First-principles data

compound; space group; method; remark; result; expt.
cubic SrF2; Fm-3m; PET-OMATPES (a learned potential that was trained on r2SCAN), at its own relaxed structure and not DFT's; -; enthalpy of formation -4.25 eV per atom; formation enthalpy = -1217.7 kJ/mol (298 K)
Li2In2SiS6; Cc; HSEsol; -; volume per atom 21.6 Å^3/atom; volume = 21.87 Å³/atom (296 K, diffraction)
orthorhombic CsNbB₂O₆; Pmn2₁, #31; optB86b-vdW; -; volume per atom 14.7 Å^3/atom; volume = 14.58 Å³/atom (diffraction)
wakefieldite (yttrium orthovanadate); -; PBE0; -; high-frequency dielectric constant ε_∞ 3.73; -
monoclinic CaCuP₂O₇; P2₁/c, #14; HSE06 hybrid DFT; -; "length of lattice vector a 5.246 Å; lattice parameter b 8.079 Å; unit-cell edge length c 13.345 Å; ∠(a, c) 111.09 deg"; -
rock-salt europium selenide; -; PBEsol, Reuss's bound at 300 K, on the crystal relaxed again in that; -; bulk modulus 48 GPa; bulk modulus = 52 GPa (cubic)
A15 Cr₃Ga; -; revTPSS; -; spin moment per Cr atom 0.00 Bohr magnetons; -
orthorhombic indium(I) bromide; Cmcm, #63; SCAN; -; "length of lattice vector a 4.542 Å; lattice parameter b 12.482 Å; unit-cell edge length c 4.590 Å"; a = 4.46, b = 12.39, c = 4.73 Å (diffraction, on the paper's own axes)
rhombohedral NaYbS₂; R-3m, #166; r2SCAN+D4; in its own antiferromagnetic order; net spin moment 0.00 Bohr magnetons per atom; saturation moment per atom = 0.4 μB (in a saturating field, in the basal plane, high-field magnetization)
cubic strontium titanate; -; PBE0; -; maximum Gamma-point phonon wavenumber with the LO-TO correction 786 1/cm; -
hexagonal Mn₃Sn; P6₃/mmc, #194; r2SCAN+D3; in its own antiferromagnetic order; net spin moment 0.00 Bohr magnetons per atom; -
HfPtSn; F-43m; DFT (PBE); -; length of lattice vector a 6.387 Å; a = 6.31 Å (diffraction)